DFT results

compound; space group; system; functional; calculated smallest direct gap [eV]; measured
tin dioxide; No. 155; -; PBE+D3; 2.079; SnO2 (P42/mnm): band gap 3.5 eV (approximate)
NaO; Immm; -3.6% biaxial strain in the (010) plane; HSE06@PBE; 4.025; -
HgK6Te4; No. 186; -; HSE06@PBE; 1.984; -
cubic strontium hafnate; No. 221; -; WC; 3.903; SrHfO3 (Pnma): band gap 6.1 eV (film, spectroscopic ellipsometry)
CsI; Fm-3m; +3% biaxial strain in the (111) plane, other dimensions held; GW (G0W0 from PBE); 5.877; unstrained CsI (Pm-3m): optical gap 5.88 eV (9 K, three-photon spectroscopy)
beta-cristobalite silica; No. 227; -; WC; 5.615; SiO2 (P42/mnm): optical gap 8.75 eV (single crystal, 290 K, optical absorption threshold)
TiHf2SiO8; No. 119; applied [110]–[001] shear of +3.6%; HSE06; 5.538; -
Na2CO3; C2/m; +3% biaxial strain in the (001) plane; HSE06@PBE; 5.929; -